crystal & symmetry & case & functional & remark & result & experiment \\
\hline
orthorhombic Nb & #70 & +1.5% equibiaxial strain in (010) & LDA & - & volume per atom 17.6 Å³/atom & unstrained Nb (Im-3m): volume 17.98 Å³/atom (diffraction) \\
cubic MnGa$_{4}$ & #229 & +2% equibiaxial strain in (001) & OFR2 & - & magnetic moment 0.00 μB/atom & - \\
rhombohedral NaKO & #160 & - & GGA-PBEsol & doubtful & orientationally averaged effective hole mass (harmonic average) 4.295 m_0 & - \\
cubic NbNiGe & #216 & same cell size and shape as NbNiSn & LDA & - & magnetic moment 0.00 μB/atom & - \\
hexagonal TiO & #189 & -2.4% biaxial strain in (10$\bar{1}$0), no Poisson relaxation & GFN1-xTB (tight binding) & - & DOS within ~0.2 eV of E$_{F}$ 0.786 states/eV per atom; total energy per atom referenced to zero strain 13.59 meV atom⁻¹; mean biaxial stress (tension positive) -10.45 GPa & - \\
tetragonal KAgGa$_{2}$S$_{4}$ & #121 & - & HSE & - & formation energy from the elements -0.78 eV/atom & - \\
orthorhombic In$_{4}$P$_{3}$Sb & #38 & - & HSE & - & calculated energy band gap 0.32 eV & - \\
trigonal Ga$_{2}$AlAsN$_{2}$ & #156 & - & PET-MAD-S 1.6 (machine-learned potential) & - & C44 61.67 GPa; Hill-averaged Poisson ratio 0.305; hardness (Vickers, empirical estimate) 8.783 GPa; longitudinal sound velocity v$_{l}$ (polycrystalline) 6.293 km s⁻¹; aggregate shear-wave velocity V$_{S}$ 3.330 km s⁻¹; Debye temperature derived from elastic moduli 457.5 K & - \\